First-principles data

O4 P1 Sb1 (Cmcm, orthorhombic) by optB86b-vdW -> V/N 13.4 A^3/atom
ordered In0.6Ga0.4P0.4Sb0.6 (R3m, rhombohedral) by MACE-MPA-0+D3(BJ) (machine-learned potential) -> V/N 28.6 A^3/atom
hexagonal Mn3Ge (P63/mmc), -2.25% uniaxial strain along [0001] by GGA-PBEsol -> V/N 11.4 A^3/atom
Au2 Sc1 Zn1 (Fm-3m, cubic) by PET-OMAD-S (machine-learned potential) -> V/N 16.9 A^3/atom
Br1 Cd1 H1 O1 (P6_3mc, hexagonal) by PET-OMAD-S (machine-learned potential) -> V/N 16.0 A^3/atom
ordered Cd0.6Mg0.4Te (Imm2, orthorhombic) by LDA -> V/N 33.4 A^3/atom
ordered InP0.5As0.25Sb0.25 (P3m1, trigonal), -3% (0001) biaxial strain by PET-OMAD-S (machine-learned potential) -> V/N 27.1 A^3/atom
Ge2Sn5Si (Cmm2) by GGA-PBEsol -> V/N 31.4 A^3/atom
At1 H2 Na3 (I4/mmm, tetragonal), +2% (001) biaxial strain by r2SCAN+rVV10 -> V/N 21.3 A^3/atom
Cu2 Ru1 W1 (I-4m2, tetragonal) by HSE -> V/N 13.1 A^3/atom
Ga3 Ir4 Zn1 (P4/mmm, tetragonal) by GGA-PBEsol -> V/N 13.6 A^3/atom
Na1 O2 Y1 (C2/m, monoclinic) by r²SCAN -> V/N 13.8 A^3/atom [lab value: Na1 O2 Y1 (C2/c): volume 13.62 Å³/atom (diffraction)]